Calculated properties

Al2Ag3Ni3 in R3m, under 20 GPa pressure
functional: PET-OMat-S (machine-learned potential)
volume: 13 Å³ per atom

SnSi2O6 in C2
functional: rev-vdW-DF2
mean electron effective mass: 0.55 electron masses

geikielite (MgTiO3) in R-3, at 5 GPa
functional: rigid-ion Morse (force field)
remark: without LO-TO splitting
highest zone-center phonon frequency: 821 cm⁻¹
measured: MgTiO3 (R-3) at ambient pressure: highest zone-centre phonon 714 cm⁻¹ (powder, 293 K, Raman spectroscopy)

Na2CO3 in C2/m, +1.2% biaxial strain in the (100) plane
functional: HSE06@PBE
calculated smallest direct gap: 5.634 eV

GaCo2Nb3 in Fd-3m
functional: DFT (PBE)
lattice constant a: 11.29 Å

MnPt2Fe in Pmmm, -3% uniaxial strain parallel to [010]
functional: DFT (PBEsol)
lattice constant a: 2.759 Å
lattice constant b: 3.553 Å
lattice constant c: 5.509 Å
density: 15.40 g/cm³
mean distance to the nearest neighbour: 2.634 Å
shortest distance from Pt to its first shell of neighbours: 2.630 Å

ZnMgO2 in P3m1, +3% [1-100]/[11-20] shear strain
functional: DFT (PBE)
remark: without LO-TO splitting
highest zone-center phonon frequency: 513 cm⁻¹

Cd3Zn4S4Se3 in R3m
functional: DFT (PBEsol)
formation energy: -0.7 eV per atom

MoSeTe in P6_3mc
functional: MACE-MPA-0+D3(BJ) (machine-learned potential)
shear modulus (Hill average): 26.67 GPa
Young's modulus (Hill average): 67.77 GPa
elastic constant C11: 129.9 GPa
elastic constant C12: 32.75 GPa
elastic constant C13: 21.12 GPa
elastic constant C33: 63.15 GPa

SiGe in P2_1/m, ε_biax = +1.2% in the (001) plane
functional: Tersoff (force field)
volume: 22 Å³ per atom

PtAu in Pm-3m
functional: PW91
volume: 17 Å³ per atom

NbTaAg2O6 in R3
functional: HSE06@PBE
calculated smallest direct gap: 4.034 eV

MnCo6 in Cmcm
functional: PET-OMat-S (machine-learned potential)
formation energy: 0.2 eV per atom

PdFe in Pm-3m
functional: SCAN
remark: not the ground state
density of states within about 0.2 eV of the Fermi level: 1.004 states/eV per atom
mean Fermi velocity: 3.619 10⁵ m/s
spin polarisation near the Fermi level: -72.81 %
largest spin moment on one atom: 3.253 μB
measured: PdFe (P4/mmm): ordered moment 3.01 μB (powder, for Fe, neutron diffraction at room temperature)

Hg2SeTe in P-4m2, +5.4% [110]/[001] shear strain
functional: Stillinger-Weber (force field)
energy relative to the unstrained cell: 5.548 meV/atom
shear stress: 1.065 GPa

Ti2ScLuO7 in C2/c
functional: r2SCAN meta-GGA
volume: 14 Å³ per atom

Al2PSb in R3m
functional: MACE-MPA-0 (machine-learned potential)
remark: without LO-TO splitting
highest zone-center phonon frequency: 408 cm⁻¹

V2Nb2CN3 in Imm2, -3% uniaxial strain parallel to [001]
functional: r2SCAN meta-GGA
longest distance from Nb to its first shell of neighbours: 2.192 Å
mean transverse strain: 0.749 %

ReO3-type WO3, +1% uniaxial strain parallel to [001]
functional: DFT (PBEsol)
energy relative to the unstrained cell: 2.492 meV/atom
uniaxial stress, positive in tension: 6.099 GPa

GeBi2Se2Te2 in Imm2
functional: PET-MAD-S 1.6 (machine-learned potential)
lowest optical phonon at the zone centre (negative if imaginary): -84.73 cm⁻¹

MoWSe4 in P-6m2
functional: HSE06@PBE
calculated smallest direct gap: 1.822 eV
measured: MoWSe4 (alloy, P63/mmc): smallest direct gap 1.56 eV (optical absorption at room temperature)

AlGaN2 in P3m1, ε_biax = -2.4% in the (10-10) plane
functional: DFT (PBE)
calculated band gap: 2.8 eV

SnZrPb2O6 in R3m, ε_biax = +1.6% in the (0001) plane
functional: PBE0@PBE
remark: doubtful: the step to a band edge, which was taken from another method's bands, may not hold here
calculated band gap: 5.1 eV

fluorite TiO2 in Fm-3m
functional: revPBE
calculated band gap: 1.2 eV
measured: TiO2 (tetragonal): band gap 3.05 eV

AlFeLa2O6 in R-3, -4.5% uniaxial strain parallel to [0001]
functional: DFT (PBEsol)
volume: 11 Å³ per atom

CdAg2Mg in Fm-3m
functional: r2SCAN meta-GGA
volume: 18 Å³ per atom
measured: volume 18.29 Å³/atom (diffraction)

NbTaSb2 in Imm2, ε_biax = +1.6% in the (100) plane
functional: DFT (PBEsol)
longest distance from Nb to its first shell of neighbours: 2.782 Å
strain normal to the (100) plane: -1.903 %

Mg4SSeTe2 in P3m1
functional: DFT (PBE)
hole mass (harmonic mean over directions): 0.505 m_e

Ge2SbAlTe5 in P3m1, P3m1-type order, 40% pairs of dissimilar atoms
functional: DFT-LDA
remark: doubtful: it includes the strain energy of another functional's geometry
energy relative to the P3m1 order with 20% unlike pairs: 12.74 meV/atom

WNbTa2Se8 in P-1
functional: PET-MAD-S 1.6 (machine-learned potential)
lowest optical phonon at the zone centre (negative if imaginary): -111.3 cm⁻¹

zinc-blende HgTe, uniaxial [110] strain of +1.6%, laterally clamped
functional: DFT-LDA
lowest optical phonon at the zone centre (negative if imaginary): 113.9 cm⁻¹

GaAlAsSb in C2/m
functional: WC
calculated band gap: 0.0 eV